{"compound": "hexagonal LaRu3Si2", "space_group": "P6/mmm", "system": "+2.4% biaxial strain in the (0001) plane, other dimensions held", "method": "PBEsol", "nearest-neighbor distance averaged over all atoms [Å]": 2.590, "minimum first-shell distance around Si [Å]": 2.445, "first-shell Si bond distance (max.) [Å]": 2.445}
{"compound": "trigonal BaCuMnF6", "space_group": "P-31c", "method": "PBE+U", "heat of formation [eV per atom]": -3.0}
{"compound": "tetragonal RuCuAl2", "space_group": "P4/mmm", "system": "-3% biaxial strain in the (100) plane, other dimensions held", "method": "PET-OMat-S (machine-learned potential)", "remark": "without LO-TO splitting", "ω_max(Γ) [1/cm]": 456}
{"compound": "tetragonal GeSb2Te4", "space_group": "I-4m2", "system": "at 2 GPa", "method": "PBEsol", "atomic volume [Å3/atom]": 30}
{"compound": "trigonal MnCo2", "space_group": "P-3m1", "system": "at 5 GPa", "method": "PET-OMAD-S (machine-learned potential)", "wavenumber of the lowest-lying optical phonon at the Brillouin zone centre (negative if imaginary) [1/cm]": 140.2}
{"compound": "W2Se3Te", "space_group": "Imm2", "method": "PBE+D3(BJ)", "remark": "doubtful", "me* [mₑ]": 0.47}
{"compound": "tetragonal Ag2YInSe4", "space_group": "I-4", "method": "r2SCAN", "me* [mₑ]": 0.24}
{"compound": "hexagonal NbW3S8", "space_group": "P-6m2", "system": "-2% uniaxial strain along [0001]", "method": "PBE+D3(BJ)", "computed E_gap [eV]": 0.0}
{"compound": "tetragonal Ba2ZrTiO6", "space_group": "P4/mmm", "method": "PBE", "heat of formation [eV per atom]": -3.2}
{"compound": "monoclinic In2GaAlSb4", "space_group": "Pm", "system": "+0.8% biaxial strain in the (100) plane", "method": "PET-OMAD-S (machine-learned potential)", "atomic volume [Å3/atom]": 32}
{"compound": "SbNbSe4", "system": "freestanding sheet, +1.5% biaxial strain in its plane", "method": "PBE", "work function [eV]": 5.4}
{"compound": "tetragonal Zn3S2Se", "space_group": "I-4m2", "system": "-1% biaxial strain in the (001) plane", "method": "HSE06@PBE", "computed lowest direct band-gap energy E_dir [eV]": 2.855}
{"compound": "monoclinic W5Mo2", "space_group": "C2/m", "method": "EAM (force field)", "atomic volume [Å3/atom]": 16}
{"compound": "Ni3Cu3Sn2", "space_group": "Pmm2", "method": "MACE-MPA-0 (machine-learned potential)", "arithmetic mean of the Voigt and Reuss shear moduli [GPa]": 47.00, "Young's modulus (Voigt–Reuss–Hill average) [GPa]": 126.2}
{"compound": "BePbSTe", "space_group": "R3m", "system": "-1.2% uniaxial strain along [11-20]", "method": "rev-vdW-DF2", "remark": "doubtful", "average DOS within approximately ±0.2 eV of the Fermi level [states/eV per atom]": 0.264}
{"compound": "trigonal Sn2GeTe3", "space_group": "P-3m1", "system": "+1.2% uniaxial strain along [1-100]", "method": "PET-OMAD-S (machine-learned potential)", "E_strain [meV atom⁻¹]": 0.555, "uniaxial tensile stress (negative in compression) [GPa]": 0.501}
{"compound": "CsCl-type MgLa", "system": "-3% biaxial strain in the (001) plane, other dimensions held", "method": "PBE", "remark": "without LO-TO splitting", "ω_max(Γ) [1/cm]": 211}
{"compound": "tetragonal ScSi2TaO8", "space_group": "I-4m2", "system": "-0.75% biaxial strain in the (110) plane", "method": "rSCAN", "computed lowest direct band-gap energy E_dir [eV]": 4.449}
{"compound": "Ga3NSb2", "space_group": "Immm", "method": "LDA", "average DOS within approximately ±0.2 eV of the Fermi level [states/eV per atom]": 0.289}
{"compound": "1T-TiS2", "space_group": "P-3m1", "system": "+2% biaxial strain in the (0001) plane, other dimensions held", "method": "GFN1-xTB (tight binding)", "remark": "doubtful: it relaxed to a cell whose proportions differ from the given one's by over 8%; without LO-TO splitting", "ω_max(Γ) [1/cm]": 302}
{"compound": "trigonal TiYAl2O6", "space_group": "P-3m1", "method": "SevenNet-0 (machine-learned potential)", "remark": "without LO-TO splitting", "ω_max(Γ) [1/cm]": 671}
{"compound": "rhombohedral Zr5SiN8", "space_group": "R-3m", "method": "PBE", "atomic volume [Å3/atom]": 13}
{"compound": "orthorhombic BaTiO3", "space_group": "Amm2", "system": "-3% biaxial strain in the (001) plane", "method": "PBE", "first-shell Ba bond distance (max.) [Å]": 3.123, "strain component in the direction normal to (001) [%]": 1.855}
{"compound": "RbKPb2I6", "space_group": "P4/mmm", "method": "PBEsol", "directional harmonic mean hole mass ⟨1/mh*⟩⁻¹ [mₑ]": 0.114}
{"compound": "tetragonal Al3P2As", "space_group": "I-4m2", "method": "PBE", "mass density [g/cc]": 2.776, "nearest-neighbor distance averaged over all atoms [Å]": 2.406, "lattice parameter along the a axis [Å]": 3.948, "c-axis length [Å]": 16.72, "mean distance between the aluminum site and the 4 closest atoms [Å]": 2.417}
{"compound": "MgGeO3", "space_group": "R32", "system": "at 4 GPa", "experiment": "MgGeO3 (C2/c) at ambient pressure: volume = 10.88 Å³/atom (293 K, diffraction)", "method": "rigid-ion Morse (force field)", "atomic volume [Å3/atom]": 10}
{"compound": "rhombohedral MgHg4S5", "space_group": "R3m", "method": "MACE-MPA-0 (machine-learned potential)", "single-crystal elastic constant C44 [GPa]": 12.65}
{"compound": "tetragonal Sr2Ti2Bi2OF2", "space_group": "I4/mmm", "method": "PBEsol", "heat of formation [eV per atom]": -2.2}
{"compound": "orthorhombic Mn3O4F2", "space_group": "Pnnm", "method": "PBE+U", "highest spin magnetic moment among all atomic sites [μB]": 3.950}
{"compound": "rhombohedral Fe2PtNi2", "space_group": "R-3m", "method": "r2SCAN", "remark": "doubtful: it includes the strain energy of another functional's geometry", "heat of formation [eV per atom]": 0.0}
{"compound": "LaCoAs", "space_group": "P63/mmc", "method": "PBE", "highest spin magnetic moment among all atomic sites [μB]": 0.490}
{"compound": "Na2NiF6", "space_group": "Fm-3m", "method": "HSE06", "computed lowest direct band-gap energy E_dir [eV]": 3.960}